{"compound": "monoclinic Na₂Ni₂Mo₃O₁₂", "space_group": "C2/c", "method": "r²SCAN+U", "E_form [eV/atom]": -1.89}
{"compound": "triclinic Ba₁₂MoSn₂SbP₁₂", "space_group": "P1", "method": "r²SCAN+rVV10", "E_form [eV/atom]": -1.06}
{"compound": "2H-VTe2", "space_group": "P63/mmc", "method": "r²SCAN+rVV10", "E_form [eV/atom]": -0.41}
{"compound": "monoclinic Ga₃CrO₆", "space_group": "P2₁/m", "method": "r²SCAN+U", "E_form [eV/atom]": -2.23}
{"compound": "tetragonal Sc₄S₄Br", "space_group": "I4/m", "method": "r²SCAN", "E_form [eV/atom]": -2.10}
{"compound": "monoclinic Tl₄In₃AlS₈", "space_group": "Cc", "method": "r²SCAN+rVV10", "E_form [eV/atom]": -0.77}
{"compound": "orthorhombic K₂MgH₄", "space_group": "Pnma", "method": "HSEsol", "E_form [eV/atom]": -0.26}
{"compound": "orthorhombic Ca₂OSe", "space_group": "Pmmm", "method": "HSEsol", "E_form [eV/atom]": -2.62}
{"compound": "monoclinic Si₃₅C₃₇", "space_group": "Pm", "method": "HSE", "E_form [eV/atom]": -0.22}
{"compound": "MgPd2Pb2", "space_group": "P-3m1", "method": "r²SCAN", "E_form [eV/atom]": -0.36}
{"compound": "rhombohedral Ta₄Nb₃C₆", "space_group": "R3", "method": "r²SCAN", "E_form [eV/atom]": -0.70}
{"compound": "W2Fe7Ga3", "space_group": "Immm", "method": "r²SCAN", "E_form [eV/atom]": 0.03}
{"compound": "cubic Li₃Ag₂Al₃Se₆Br₂", "space_group": "I4̄3m", "method": "r²SCAN+rVV10", "E_form [eV/atom]": -1.07}
{"compound": "monoclinic Sc₇VO₁₂", "space_group": "C2/c", "method": "HSE", "E_form [eV/atom]": -3.61}
{"compound": "EuMn2AsN", "space_group": "Cmcm", "method": "r²SCAN", "E_form [eV/atom]": -0.92}
{"compound": "rhombohedral NaScSe₂", "space_group": "R3̄m", "method": "r²SCANh", "E_form [eV/atom]": -1.89}
{"compound": "trigonal Ag₃Mg₂AsO₆", "space_group": "P3₁12", "method": "r²SCAN", "E_form [eV/atom]": -1.55}
{"compound": "Pt3Ge", "space_group": "I4/mcm", "method": "r²SCAN", "E_form [eV/atom]": -0.06}
{"compound": "tetragonal La₅NSe₄", "space_group": "I4/m", "method": "r²SCAN", "E_form [eV/atom]": -2.05}
{"compound": "cubic Cd₂V₂O₇", "space_group": "Fd3̄m", "method": "r²SCAN+U", "E_form [eV/atom]": -1.98}
{"compound": "rhombohedral Al₈C₃N₄", "space_group": "R3̄m", "method": "r²SCAN", "E_form [eV/atom]": -0.86}
{"compound": "hexagonal Li2O2", "space_group": "P63/mmc", "experiment": "formation enthalpy -634.3 kJ/mol (298.15 K)", "method": "r²SCAN", "E_form [eV/atom]": -1.53}
{"compound": "hexagonal Pd₆Zn₂Si", "space_group": "P6̄2m", "method": "r²SCAN", "E_form [eV/atom]": -0.52}
{"compound": "hexagonal LiY₈Cu₃P₄O₈", "space_group": "P6₃mc", "method": "r²SCAN", "E_form [eV/atom]": -2.61}
{"compound": "hexagonal BaLa₄Al₃Si₇", "space_group": "P6̄m2", "method": "GGA-PBEsol", "E_form [eV/atom]": -0.62}
{"compound": "hexagonal LaGe₂", "space_group": "P6/mmm", "method": "r²SCAN+rVV10", "E_form [eV/atom]": -0.73}
{"compound": "monoclinic Ca₂Nb₂O₇", "space_group": "P2₁", "experiment": "formation enthalpy -3346 kJ/mol (298.15 K)", "method": "r²SCAN", "E_form [eV/atom]": -3.20}
{"compound": "Al9O(TeO6)4(OH)", "space_group": "Cm", "method": "r²SCAN", "E_form [eV/atom]": -2.38}
{"compound": "Ni6IrZn3Ga2", "space_group": "P1", "method": "r²SCAN", "E_form [eV/atom]": -0.28}
{"compound": "Ta8Ni23", "space_group": "P-4m2", "system": "no spin", "method": "r²SCAN", "E_form [eV/atom]": -0.28}
{"compound": "CuGa2AsSe2", "space_group": "I-4m2", "method": "r²SCAN", "E_form [eV/atom]": -0.52}
{"compound": "tetragonal Ta₅Se₂", "space_group": "I4/mmm", "method": "r²SCAN+rVV10", "E_form [eV/atom]": -0.47}